According to r²SCAN, K2AgAuSe2 [C2/m] has an energy of formation of -0.83 eV per atom.
At the MS1 level, hexagonal Ga2Mg6Ni [P-62m] shows an energy of formation of -0.14 eV per atom.
At the MACE-MPA-0 (machine-learned potential) level, ZrTe2 [Pa-3] (remark: doubtful: it includes the strain energy of another functional's geometry) shows an energy of formation of -0.62 eV per atom. In experiments on ZrTe2 (P-3m1), the formation enthalpy is -294.1 kJ/mol (powder, 298.15 K, fluorine combustion calorimetry).
At the PBEsol level, orthorhombic In2N5Sc3 [Immm] shows an energy of formation of -1.12 eV per atom.
At the LDA level, orthorhombic BiO4Ta [Cmc21] (remark: doubtful: it includes the strain energy of another functional's geometry) shows an energy of formation of -2.68 eV per atom.
According to r2SCAN-L, monoclinic BiSc4SnTe2 [P2/m] (remark: doubtful: it includes the strain energy of another functional's geometry) has an energy of formation of -0.98 eV per atom.
At the MS-B86bl level, TaNbGe [P-62m] (remark: doubtful: it includes the strain energy of another functional's geometry) shows an energy of formation of -0.32 eV per atom.
According to PBEsol, tetragonal Ag4Al3Ca2Mg [P-4m2] has an energy of formation of -0.25 eV per atom.
At the rVV10 level, triclinic C16H4I4N4 [P-1] shows an energy of formation of 0.12 eV per atom.
At the SCAN level, monoclinic Cr2HfN2Ti [Pm] (remark: doubtful: it includes the strain energy of another functional's geometry) shows an energy of formation of -0.95 eV per atom.
At the r²SCAN level, tetragonal Ge2LaNiRu [P4/nmm] shows an energy of formation of -0.72 eV per atom.
According to LAK, hexagonal AlNiZn2 [P63/mmc] (remark: doubtful: it includes the strain energy of another functional's geometry) has an energy of formation of -0.21 eV per atom.
According to LDA, triclinic C4H10Se [P1] (remark: doubtful: it includes the strain energy of another functional's geometry) has an energy of formation of -0.24 eV per atom.
At the r²SCAN level, monoclinic Cd3SSn2Te4 [C2/m] shows an energy of formation of -0.37 eV per atom.
According to HSE06, trigonal BiGeLiS3 [P3m1] has an energy of formation of -0.55 eV per atom.
According to RPA@r2SCAN, trigonal Mg2NbO3 [P-3m1] has an energy of formation of -2.63 eV per atom.